Calculations on KLa2CuTeS3 (space group R3m) with HSE06 yield a calculated bandgap energy of 1.89 eV.
With DD-r2SCANH with spin-orbit coupling, we obtain for MgSnSb2Br4 (space group P3m1, trigonal) a calculated bandgap energy of 1.56 eV.
With HSE06, we obtain for La4Bi2O6(SO4)Se2 (space group Pc, monoclinic) a calculated bandgap energy of 1.24 eV.
Calculations on Cu3TaTe2Se2 (space group Cmm2, orthorhombic) with HSE06 yield a calculated bandgap energy of 1.88 eV.
Measurements on NbSiAs (P4/nmm) find a band gap of 0 eV (a metal, no gap). With r2SCAN, we obtain for NbSiAs (space group P4/nmm) a calculated bandgap energy of 0.00 eV.
With G0W0 with spin-orbit coupling, we obtain for Rb3Mg2Cl7 (space group I4/mmm, tetragonal) a calculated bandgap energy of 8.10 eV.
Calculations on LiTi3O3 (space group Pm-3m) (no spin) with r2SCAN yield a calculated bandgap energy of 0.00 eV.
Calculations on KCu4Sb2 (space group R-3m, rhombohedral) with r2SCAN yield a calculated bandgap energy of 0.00 eV.